Calculated properties

r²SCAN run on weberite-type La3TaO7 (Cmcm), +0.5% uniaxial strain along [100] (remark: without LO-TO splitting) finished: maximum zone-center phonon frequency (no LO-TO splitting) = 845 cm-1
PBEsol run on ordered AgIn0.5Ga0.5Se2 (I-4, no. 82) (remark: without LO-TO splitting) finished: maximum zone-center phonon frequency (no LO-TO splitting) = 233 cm-1
r²SCAN run on Ta5Zn (P-62m, no. 189) (remark: without LO-TO splitting) finished: maximum zone-center phonon frequency (no LO-TO splitting) = 185 cm-1
r²SCAN run on SrTiO3 (P21/m) (remark: without LO-TO splitting) finished: maximum zone-center phonon frequency (no LO-TO splitting) = 842 cm-1 [observed: SrTiO3 (cubic perovskite, Pm-3m): highest zone-centre phonon 546.1 cm⁻¹ (single crystal, 300 K, FTIR reflectivity)]
PBEsol run on InGaAl4N3P3 (Cm, no. 8), under uniaxial strain of +1.5% in the [100] direction (remark: without LO-TO splitting) finished: maximum zone-center phonon frequency (no LO-TO splitting) = 687 cm-1
HSE06 run on SnTiGe2Te2 (P4mm, no. 99), under uniaxial strain of +2.4% in the [001] direction, other dimensions fixed (remark: without LO-TO splitting) finished: maximum zone-center phonon frequency (no LO-TO splitting) = 220 cm-1
HSEsol run on Zr4CN (Cmmm, no. 65), ε_biax = -2% in the (010) plane (remark: without LO-TO splitting) finished: maximum zone-center phonon frequency (no LO-TO splitting) = 642 cm-1
r²SCAN run on A15 Mo3Sn (Pm-3n), -0.8% biaxial strain in the (110) plane (remark: without LO-TO splitting) finished: maximum zone-center phonon frequency (no LO-TO splitting) = 251 cm-1
PBEsol run on NaInHfF6 (P312) (remark: without LO-TO splitting) finished: maximum zone-center phonon frequency (no LO-TO splitting) = 568 cm-1
PET-OMAD-S (machine-learned potential) run on TiIrRhIn (I-4m2, no. 119), ε_biax = -1% in the (001) plane (remark: without LO-TO splitting) finished: maximum zone-center phonon frequency (no LO-TO splitting) = 245 cm-1
PBEsol run on YGa3N4 (I-42m, no. 121), lattice parameters set to InGa3N4 values (remark: without LO-TO splitting) finished: maximum zone-center phonon frequency (no LO-TO splitting) = 665 cm-1
r²SCAN run on BGa4P4Sb (R3m, no. 160) (remark: without LO-TO splitting) finished: maximum zone-center phonon frequency (no LO-TO splitting) = 563 cm-1
PET-MAD-S 1.6 (machine-learned potential) run on zinc-blende InSb, under uniaxial strain of +3.6% in the [110] direction, other dimensions fixed (remark: without LO-TO splitting) finished: maximum zone-center phonon frequency (no LO-TO splitting) = 171 cm-1 [observed: unstrained InSb (zincblende, F-43m): highest zone-centre phonon 179.6 cm⁻¹ (300 K, polarized micro-Raman)]
r²SCAN run on Mg2Cd4S3Se3 (P3m1, no. 156), pressure: 3 GPa (remark: without LO-TO splitting) finished: maximum zone-center phonon frequency (no LO-TO splitting) = 389 cm-1
r²SCAN run on Na2YBiTe4 (P2/m, no. 10), +2% (100) biaxial strain, out-of-plane dimension fixed (remark: without LO-TO splitting) finished: maximum zone-center phonon frequency (no LO-TO splitting) = 166 cm-1
PBEsol run on BaPdO3 (P63/mmc) (remark: without LO-TO splitting) finished: maximum zone-center phonon frequency (no LO-TO splitting) = 594 cm-1
PBEsol run on ordered In0.6Al0.4P0.4Sb0.6 (R3m, no. 160) (remark: without LO-TO splitting) finished: maximum zone-center phonon frequency (no LO-TO splitting) = 402 cm-1
PET-OMAD-S (machine-learned potential) run on Nb3C2 (R-3c) (remark: without LO-TO splitting) finished: maximum zone-center phonon frequency (no LO-TO splitting) = 697 cm-1
PET-OMat-S (machine-learned potential) run on MoPt2 (Immm, no. 71), under uniaxial strain of -1% in the [100] direction (remark: without LO-TO splitting) finished: maximum zone-center phonon frequency (no LO-TO splitting) = 178 cm-1
PET-OMat-S (machine-learned potential) run on Cd2HgZnSe4 (Cm), -1.6% biaxial strain in the (001) plane (remark: without LO-TO splitting) finished: maximum zone-center phonon frequency (no LO-TO splitting) = 199 cm-1
HSEsol run on GaCu3 (Pm-3m, no. 221) (remark: without LO-TO splitting) finished: maximum zone-center phonon frequency (no LO-TO splitting) = 230 cm-1
r²SCAN+rVV10 run on ZrVSe4 (C2/m, no. 12) (remark: without LO-TO splitting) finished: maximum zone-center phonon frequency (no LO-TO splitting) = 261 cm-1
SevenNet-l3i5 (machine-learned potential) run on Ni2AgCuIn2 (P3m1, no. 156), -3% (11-20) biaxial strain, out-of-plane dimension fixed (remark: without LO-TO splitting) finished: maximum zone-center phonon frequency (no LO-TO splitting) = 217 cm-1
PET-OMat-S (machine-learned potential) run on VIrPb (F-43m, no. 216) (remark: without LO-TO splitting) finished: maximum zone-center phonon frequency (no LO-TO splitting) = 160 cm-1
r²SCAN+rVV10 run on Ru2CuZn (P4mm, no. 99) (remark: without LO-TO splitting) finished: maximum zone-center phonon frequency (no LO-TO splitting) = 285 cm-1
HSE06 run on CsOsF6 (R-3) (remark: without LO-TO splitting) finished: maximum zone-center phonon frequency (no LO-TO splitting) = 692 cm-1
PBEsol run on CsAuZnSe2 (Cmme), +2.25% shear strain between [001] and [100] (remark: without LO-TO splitting) finished: maximum zone-center phonon frequency (no LO-TO splitting) = 230 cm-1
PET-MAD-S 1.6 (machine-learned potential) run on Mg2ZnHg3Se3Te3 (Cm) (remark: without LO-TO splitting) finished: maximum zone-center phonon frequency (no LO-TO splitting) = 249 cm-1
LDA run on cinnabar-type HgO, under uniaxial strain of +2.4% in the [0001] direction (remark: without LO-TO splitting) finished: maximum zone-center phonon frequency (no LO-TO splitting) = 567 cm-1
r²SCAN run on Cu2CdSnS2Te2 (Fmm2, no. 42), pressure: 0.5 GPa (remark: without LO-TO splitting) finished: maximum zone-center phonon frequency (no LO-TO splitting) = 297 cm-1
PET-MAD-S 1.6 (machine-learned potential) run on ordered Cd0.25Zn0.75S0.75Se0.25 (R3m, no. 160), +4.5% shear deformation between [0001] and [11-20] (remark: without LO-TO splitting) finished: maximum zone-center phonon frequency (no LO-TO splitting) = 331 cm-1
PBEsol run on LaTiNi2Zn (I-4m2, no. 119) (remark: without LO-TO splitting) finished: maximum zone-center phonon frequency (no LO-TO splitting) = 228 cm-1